Compound & Symmetry & System & observed & Functional & Theoretical minimum direct band gap [eV] \\
\hline
α-trilithium nitride & - & - & - & PBE0 & 2.92 \\
forsterite (Mg2SiO4) & Pnma & - & band gap = 8.7 eV (forsterite, 300 K, normal-incidence specular reflectance) & r²SCAN & 5.66 \\
Ba2YTaO6 & Fm-3m & - & band gap = 4.6 eV (powder, diffuse reflectance) & HSEsol & 4.97 \\
gamma-cuprous iodide & F$\bar{4}$3m, cubic & - & band gap = 3.1 eV (zincblende) & AM05 & 1.25 \\
P$_{2}$S$_{8}$Zn$_{3}$ & P$\bar{4}$n2, tetragonal & geometry optimized with r2SCAN & band gap = 3.12 eV (optical) & DD-r2SCANH with spin-orbit coupling & 3.99 \\
cesium lutetium selenide CsLu$_{7}$Se$_{11}$ & Cmce, orthorhombic & - & - & HSE06+D3 & 2.27 \\
strontium magnesium tetrafluoride & P2$_{1}$, monoclinic & geometry optimized with r2SCAN & - & DD-RSH-CAM with spin-orbit coupling & 13.36 \\
bismuth titanium oxide Bi$_{12}$TiO$_{20}$ & I23, cubic & geometry optimized with r2SCAN & - & an optimally tuned hybrid with spin-orbit coupling & 3.68 \\